CsAlGeSi4 [Ama2] was studied in DFT (r2SCAN), where its bulk modulus B equals 62 GPa.
Measurements on GdScS3 (Pnma) find a volume of 21.24 Å³/atom (diffraction). Within DFT (r2SCAN), GdScS3 [No. 62] is found to have a volume of 21.6 Å³/atom.